r²SCAN run on TaNbCN [P4/mmm] finished: lattice constant a = 3.137 Å, lattice constant c = 4.448 Å, density = 11.38 g/cm³, mean distance to the nearest neighbour = 2.218 Å
r²SCAN run on SnGeSi2O8 [P3], ε_biax = +1.6% in the (0001) plane finished: lattice constant a = 5.276 Å, lattice constant c = 9.107 Å, density = 2.841 g/cm³, mean distance to the nearest neighbour = 1.649 Å, shortest distance from Ge to its first shell of neighbours = 1.719 Å, longest distance from Ge to its first shell of neighbours = 1.734 Å
GGA-PBEsol run on In4AlP2Sb3 [R3m] finished: lattice constant a = 4.368 Å, lattice constant c = 53.91 Å, density = 5.109 g/cm³, mean distance to the nearest neighbour = 2.648 Å, shortest distance from In to its first shell of neighbours = 2.534 Å, longest distance from In to its first shell of neighbours = 2.798 Å
r2SCAN+D3(BJ) run on TaMoSn2S8 [Pmm2] finished: lattice constant a = 3.422 Å, lattice constant b = 12.04 Å, lattice constant c = 6.160 Å, density = 5.044 g/cm³, mean distance to the nearest neighbour = 2.472 Å, shortest distance from Ta to its first shell of neighbours = 2.465 Å
PBE+D3(BJ) run on ordered In0.25Ga0.75Te [P3m1], ε_biax = +0.8% in the (0001) plane finished: lattice constant a = 4.166 Å, lattice constant c = 16.69 Å, density = 5.524 g/cm³, mean distance to the nearest neighbour = 2.633 Å, shortest distance from In to its first shell of neighbours = 2.610 Å, longest distance from In to its first shell of neighbours = 2.819 Å
r²SCAN run on Ti3Pt2NiGe3 [I-4m2] finished: lattice constant a = 4.117 Å, lattice constant c = 17.71 Å, density = 8.967 g/cm³, mean distance to the nearest neighbour = 2.511 Å, shortest distance from Ni to its first shell of neighbours = 2.469 Å, longest distance from Ni to its first shell of neighbours = 2.478 Å
LDA run on α-quartz SiO2 [P3221] finished: lattice constant a = 4.877 Å, lattice constant c = 5.382 Å, density = 2.700 g/cm³, mean distance to the nearest neighbour = 1.613 Å, shortest distance from O to its first shell of neighbours = 1.613 Å, longest distance from O to its first shell of neighbours = 1.619 Å [observed: a = 4.913, c = 5.404 Å (quartz (low, below 573 C)), density 2.65 g/cm³ (α-quartz (low quartz))]
GGA-PBEsol run on CdHgS2 [P3m1], +1% uniaxial strain along [0001] finished: lattice constant a = 4.137 Å, lattice constant c = 6.818 Å, density = 6.198 g/cm³, mean distance to the nearest neighbour = 2.538 Å, shortest distance from Hg to its first shell of neighbours = 2.547 Å, longest distance from Hg to its first shell of neighbours = 2.554 Å
GGA-PBE run on HfSiO4 [Ima2] finished: lattice constant a = 5.587 Å, lattice constant b = 10.07 Å, lattice constant c = 10.85 Å, density = 2.942 g/cm³, mean distance to the nearest neighbour = 1.729 Å, shortest distance from Hf to its first shell of neighbours = 1.917 Å [observed: HfSiO4 (hafnon, I41/amd): density 6.97 g/cm³ (calculated from X-ray cell, synthetic)]
PBE+U run on Cs3RbV2F12 [P-4m2] finished: lattice constant a = 6.390 Å, lattice constant c = 9.253 Å
r²SCAN run on Co3Ni2Si10 [Immm], -2% biaxial strain in the (001) plane finished: lattice constant a = 3.689 Å, lattice constant b = 5.221 Å, lattice constant c = 19.14 Å, density = 5.180 g/cm³, mean distance to the nearest neighbour = 2.267 Å, shortest distance from Ni to its first shell of neighbours = 2.274 Å
GGA-PBE run on Sr3Zr2NbO9 [P-3m1], uniaxial [11-20] strain of +2.25% finished: lattice constant a = 5.850 Å, lattice constant c = 7.105 Å, density = 5.302 g/cm³, mean distance to the nearest neighbour = 2.192 Å, longest distance from Sr to its first shell of neighbours = 3.078 Å, mean transverse strain = -0.746 %
r2SCAN+D3(BJ) run on Sn4S5Se3 [Pm], Pm order with 50% unlike pairs finished: lattice constant a = 6.437 Å, lattice constant b = 3.724 Å, lattice constant c = 12.16 Å, density = 4.967 g/cm³, mean distance to the nearest neighbour = 2.604 Å, β of the conventional cell = 90.36 °
GGA-PBEsol run on NbSi3C2Ge2 [P3m1] finished: lattice constant a = 3.043 Å, lattice constant c = 28.61 Å, density = 5.013 g/cm³, mean distance to the nearest neighbour = 2.137 Å, shortest distance from Si to its first shell of neighbours = 1.838 Å
rev-vdW-DF2 run on Sn2Si4C3Ge3 [P3m1], ε_biax = +3.6% in the (0001) plane finished: lattice constant a = 3.509 Å, lattice constant c = 20.91 Å, density = 4.497 g/cm³, mean distance to the nearest neighbour = 2.191 Å, longest distance from Ge to its first shell of neighbours = 2.461 Å, strain normal to the (0001) plane = -1.050 %
GGA-PBE run on ordered Mg0.5Zn0.5Te [P-4m2] finished: lattice constant a = 4.475 Å, lattice constant c = 6.390 Å, density = 4.475 g/cm³, mean distance to the nearest neighbour = 2.724 Å
GGA-PBE run on Ni2HgSi [P4/mmm], P = 12 GPa finished: lattice constant a = 2.798 Å, lattice constant c = 6.449 Å, density = 11.38 g/cm³, mean distance to the nearest neighbour = 2.456 Å, shortest distance from Ni to its first shell of neighbours = 2.345 Å, longest distance from Ni to its first shell of neighbours = 2.798 Å
PBE+U run on EuPt2NiGe2 [P63/mmc] finished: lattice constant a = 4.276 Å, lattice constant c = 14.18 Å
GGA-PBEsol run on ordered PdGe0.5Si0.5 [P21/m], ε_biax = +1.5% in the (010) plane finished: lattice constant a = 5.720 Å, lattice constant b = 3.406 Å, lattice constant c = 6.265 Å, density = 8.532 g/cm³, mean distance to the nearest neighbour = 2.459 Å, shortest distance from Ge to its first shell of neighbours = 2.512 Å
GGA-PBE run on Zn6GaAl3O12 [Cm] finished: lattice constant a = 28.05 Å, lattice constant b = 3.164 Å, lattice constant c = 5.480 Å, density = 5.029 g/cm³, mean distance to the nearest neighbour = 1.949 Å, β of the conventional cell = 93.73 °
GGA-PBE run on SnSi7C8 [Pm] finished: lattice constant a = 5.472 Å, lattice constant b = 3.152 Å, lattice constant c = 10.36 Å, density = 3.825 g/cm³, mean distance to the nearest neighbour = 1.904 Å, β of the conventional cell = 90.00 °
PBE+D3(BJ) run on demicheleite-(Cl) (BiSCl) [Pnma] finished: lattice constant a = 7.780 Å, lattice constant b = 3.987 Å, lattice constant c = 9.779 Å, density = 6.054 g/cm³, mean distance to the nearest neighbour = 2.730 Å, shortest distance from S to its first shell of neighbours = 2.634 Å [observed: a = 7.7, b = 4, c = 9.87 Å (diffraction, on the paper's own axes), density 6.04 g/cm³ (298 K, X-ray)]
GGA-PBE run on V8CP [P4/mmm], P = 6 GPa finished: lattice constant a = 4.125 Å, lattice constant c = 8.020 Å, density = 5.481 g/cm³, mean distance to the nearest neighbour = 2.159 Å, mean distance from the P site to its 6 nearest neighbours = 2.095 Å
PBE+D3(BJ) run on rhombohedral molybdenum disulfide finished: lattice constant a = 3.152 Å, lattice constant c = 17.95 Å, density = 5.163 g/cm³, mean distance to the nearest neighbour = 2.399 Å, shortest distance from S to its first shell of neighbours = 2.399 Å, longest distance from S to its first shell of neighbours = 2.400 Å [observed: a = 3.166 Å (3R-MoS2 type), density 5.0098 g/cm³ (3R, single crystal)]
rev-vdW-DF2 run on W2O5 (tungsten pentoxide) [Cmmm] finished: lattice constant a = 3.952 Å, lattice constant b = 12.14 Å, lattice constant c = 3.808 Å, density = 8.136 g/cm³, mean distance to the nearest neighbour = 1.914 Å, shortest distance from O to its first shell of neighbours = 1.876 Å
r²SCAN run on Ni3TeO6 (nickel orthotellurate) [R3], ε_biax = -3% in the (0001) plane finished: lattice constant a = 4.944 Å, lattice constant c = 14.16 Å, density = 6.644 g/cm³, mean distance to the nearest neighbour = 1.950 Å, shortest distance from Te to its first shell of neighbours = 1.912 Å, longest distance from Te to its first shell of neighbours = 1.962 Å [observed: unstrained Ni3TeO6 (R3): a = 5.109, c = 13.767 Å (292 K, diffraction)]
GGA-PBE run on monoclinic GaAlO3, ε_biax = +1.2% in the (010) plane finished: lattice constant a = 12.31 Å, lattice constant b = 2.976 Å, lattice constant c = 5.855 Å, density = 4.624 g/cm³, mean distance to the nearest neighbour = 1.878 Å, shortest distance from Al to its first shell of neighbours = 1.891 Å
GGA-PBE run on Ta3Mn2Ga6 [Pmmn] finished: lattice constant a = 5.222 Å, lattice constant b = 8.509 Å, lattice constant c = 7.616 Å
GGA-PBEsol run on InGa3Al2N6 [P3m1], ε_biax = -1.5% in the (0001) plane finished: lattice constant a = 3.162 Å, lattice constant c = 15.86 Å, density = 5.584 g/cm³, mean distance to the nearest neighbour = 1.927 Å, shortest distance from N to its first shell of neighbours = 1.865 Å, longest distance from N to its first shell of neighbours = 2.164 Å
GGA-PBEsol run on ordered HfSe1.5S0.5, free-standing 2D crystal, uniaxial strain of +1.6% parallel to the shortest primitive vector finished: lattice constant a = 3.744 Å, lattice constant b = 6.346 Å, mean distance to the nearest neighbour = 2.592 Å, height between the outermost atoms = 3.168 Å, shortest distance from Se to its first shell of neighbours = 2.652 Å, longest distance from Se to its first shell of neighbours = 2.679 Å
r²SCAN run on In3GaAs4 [R3m], -0.8% biaxial strain in the (0001) plane finished: lattice constant a = 4.210 Å, lattice constant c = 41.84 Å, density = 5.537 g/cm³, mean distance to the nearest neighbour = 2.561 Å, shortest distance from Ga to its first shell of neighbours = 2.452 Å, longest distance from Ga to its first shell of neighbours = 2.543 Å
r²SCAN run on Ir7Pt [Cmmm], ε_biax = +2.4% in the (010) plane finished: lattice constant a = 5.592 Å, lattice constant b = 7.574 Å, lattice constant c = 5.596 Å, density = 21.59 g/cm³, mean distance to the nearest neighbour = 2.732 Å, shortest distance from Pt to its first shell of neighbours = 2.750 Å